DFT results

Experimentally, AgAlTe2 (I-42d) has a volume of 29.31 Å³/atom (diffraction). DFT (r2SCAN) gives chalcopyrite AgAlTe2 an average volume per atom of 30.7 Å³ per atom.
DFT (r2SCAN) predicts that Cd3Al2GaAs3Se3 (Cm) has an average volume per atom of 25.4 Å³ per atom.
PET-OMAD-S (machine-learned potential) gives ZnWN2 (P63/mmc) an average volume per atom of 9.8 Å³ per atom.
DFT (r2SCAN) predicts that Mn8Co4SiGe3 (P-43m) has an average volume per atom of 13.0 Å³ per atom.
DFT-PBEsol gives Au3Ag2In2 (C2/m) an average volume per atom of 18.1 Å³ per atom.
DFT-PBEsol gives Ce2In (P6_3/mmc) an average volume per atom of 27.3 Å³ per atom.
DFT-PBEsol gives La3YCo2In2 (Cm) an average volume per atom of 25.1 Å³ per atom.
r²SCAN+rVV10+SOC predicts that ordered Hf0.5Ti0.5Te (P-62m) has an average volume per atom of 22.2 Å³ per atom.
PET-MAD-S 1.6 (machine-learned potential) predicts that FrKI2 (R-3m) has an average volume per atom of 53.6 Å³ per atom.
MACE-MPA-0 (machine-learned potential) predicts that Pt5Pd3 (P4/mmm) has an average volume per atom of 15.5 Å³ per atom.
DFT (r2SCAN) predicts that ordered CdPbP0.5As1.5 (C2) has an average volume per atom of 29.2 Å³ per atom.
WC predicts that ZnInPSe (R3m) has an average volume per atom of 24.5 Å³ per atom.